First-principles data

r²SCAN+rVV10 predicts that Ni2PtBi6 (P-31m) has a field gradient Vzz (Pt) of -4.63 ×10²¹ V/m² and a field gradient's asymmetry (Pt) of 0.00.

r2SCAN gives Ti3VFe2 (#123) a field gradient Vzz (V) of 3.77 ×10²¹ V/m², a field gradient's asymmetry (V) of 0.00, a quadrupole coupling size (V) of 4.74 MHz, a highest NQR line (V) of 1.02 MHz, a field gradient Vzz (Fe) of -1.73 ×10²¹ V/m² and a field gradient's asymmetry (Fe) of 0.00.

r2SCAN predicts that Mo2CoB2 (#127) has a spin polarisation of current of -8 %.

r²SCAN+rVV10 shifted to the HSE06 gap gives Pa2TeCl8 (#12) a direct absorption at 589 nm of 4.2 per μm.

r2SCAN predicts that La2RhIrGa4 (Amm2) has a field gradient Vzz (Ir) of 25.6 ×10²¹ V/m², a field gradient's asymmetry (Ir) of 0.44, a quadrupole coupling size (Ir) of 506 MHz and a highest NQR line (Ir) of 261 MHz.

r²SCAN+rVV10 predicts that a tetragonal TaAs(001)/rhombohedral Ge4As2Te7(0001) stack (remark: this method failed a lab check: work of separation) has a work of separation of 0.44 J/m².

r2SCAN gives Sr2GeO4 (Ama2) a rms displacement at 298 K (Sr, a) of 0.118 Å, a rms displacement at 298 K (Sr, b) of 0.115 Å, a rms displacement at 298 K (Sr, c) of 0.092 Å, a rms displacement at 298 K (Ge, a) of 0.083 Å, a rms displacement at 298 K (Ge, b) of 0.084 Å and a rms displacement at 298 K (Ge, c) of 0.072 Å.

HSE06+SOC predicts that orthorhombic GeSe has a undoped conductivity over relaxation time (600 K) of 2.8e-05 ×10¹⁸ per Ω m s.

r²SCAN+rVV10 gives Cu2CdSnTe2Se2 (#42) a rms displacement along one axis at 298 K (Cu) of 0.144 Å, a rms displacement along one axis at 298 K (Cd) of 0.138 Å, a rms displacement along one axis at 298 K (Sn) of 0.109 Å, a rms displacement along one axis at 298 K (Te) of 0.115 Å and a rms displacement along one axis at 298 K (Se) of 0.114 Å.

r2SCAN predicts that CaAg6F12 (#2) has a calculated band gap of 0.51 eV.

r2SCAN predicts that Y3Mg3PtZn2 (P-62m) has a field gradient's asymmetry (Y) of 0.19.

r²SCAN with HSE06 band edges gives Mn on Sb's site in Sr3Al3Ge2SbO14 (P321) (in the growth that favours it most) (remark: further charges may be stable) a formation energy with Fermi level in mid gap of 0.59 eV.

DD-RSH-CAM predicts that Co substituting for Cu (Co_Cu) in chalcopyrite CuBSe2 has a transition level above valence band (+1/0) of 1.64 eV and a transition level below conduction band (+1/0) of 1.01 eV.

r²SCAN with HSE06 band edges predicts that La on Ba's site in BaSi6ON8 (Imm2) (in the growth that favours it most) (remark: further charges may be stable) has a formation energy with Fermi level in mid gap of 0.83 eV.

r2SCAN gives the 197Au Mössbauer parameters of LaAuAl (#187) a quadrupole splitting (Au) of 5.86 mm/s, a field gradient Vzz (Au) of 55.2 ×10²¹ V/m² and a field gradient's asymmetry (Au) of 0.00.

r2SCAN predicts that CaAgIrF6 (#163) has a field gradient Vzz (Ir) of -4.25 ×10²¹ V/m², a field gradient's asymmetry (Ir) of 0.00, a quadrupole coupling size (Ir) of 83.9 MHz and a highest NQR line (Ir) of 42.0 MHz.

r2SCAN predicts that the 197Au Mössbauer spectrum of Ba6PtAu2 (P21/c) has a quadrupole splitting (Au) of -1.22 mm/s, a field gradient Vzz (Au) of -11.5 ×10²¹ V/m² and a field gradient's asymmetry (Au) of 0.03.

Experimentally, CrSb2 (Pnnm) has a volume of 22.59 Å³/atom (diffraction). r2SCAN gives CrSb2 (P-1) a volume of 25.4 Å³ per atom.

r2SCAN predicts that Ba2AuAl6Si4 (R-3m) has a quadrupole coupling size (Au) of 78.3 MHz and a highest NQR line (Au) of 39.2 MHz.

r²SCAN with HSE06 band edges predicts that Mn substituting for Zn (Mn_Zn) in alpha-Zn2V2O7 (at the chemical potential limit most favorable to the defect) has a formation energy with Fermi level in mid gap of -0.31 eV.

r²SCAN with HSE06 band edges gives K substituting for Ba (K_Ba) in double perovskite Ba2CaTeO6 (at the chemical potential limit most favorable to the defect) (remark: further charges may be stable) a formation energy with Fermi level in mid gap of -0.75 eV.

r²SCAN+rVV10 predicts that NbP2S6 (#1) has a rms displacement at 298 K (S, a) of 0.107 Å, a rms displacement at 298 K (S, b) of 0.107 Å and a rms displacement at 298 K (S, c) of 0.121 Å.

r2SCAN gives the interface between YNi and F-terminated diamond(001) an interface energy of -5.48 J/m².

r2SCAN gives NbV2Sn (#123) (remark: The state that began with all its spins parallel has moments of quite other sizes, and lies 89 meV per spin above this order in r2SCAN, which is far more than in the model. So its spins don't follow the model, and none of these values can be relied on) a Curie Weiss temperature of 923 K.